## RuMoVTa [No. 99], +1.5% equibiaxial strain in (100)
r2SCAN-L results
V/N: 15.5 Å³/atom

## Sn2SeS3 [R-3m]
PBEsol results
V/N: 24.0 Å³/atom

## AlAs, -0.75% equibiaxial strain in (110)
rSCAN results
V/N: 22.6 Å³/atom
expt.: unstrained AlAs (F-43m): volume = 22.67 Å³/atom (diffraction)

## In2Pt3S2 [No. 166]
PBEsol results
V/N: 18.8 Å³/atom

## chalcopyrite SnMgP2, +2.4% uniaxial strain parallel to [110]
PBEsol results
V/N: 25.0 Å³/atom

## BiGa2AsO8 [No. 65]
r2SCAN results
V/N: 10.6 Å³/atom

## L11 CuPt, 3 GPa
MACE-MPA-0 (machine-learned potential) results
V/N: 13.8 Å³/atom

## Al3GaIn2As6 [No. 115]
LDA results
V/N: 23.9 Å³/atom

## InZnF6 [No. 148]
r2SCAN+D3(BJ) results
V/N: 12.9 Å³/atom

## CdMg2O3 [No. 164], -1.6% equibiaxial strain in (10-10)
PBEsol results
V/N: 10.4 Å³/atom

## AlNi2Sc [No. 123]
PBEsol results
V/N: 13.5 Å³/atom

## CsNaOsO4 [I-4], -0.5% biaxial strain in the (100) plane
AM05 results
V/N: 23.9 Å³/atom

## Hf3NbBi2P2 [P3m1]
r2SCAN results
V/N: 20.8 Å³/atom

## AlCdSbTe [No. 160]
r2SCAN results
V/N: 32.0 Å³/atom

## RhAl3 [Cmcm]
LDA results
V/N: 14.2 Å³/atom

## BiAuKRb [No. 40]
r2SCAN results
V/N: 37.8 Å³/atom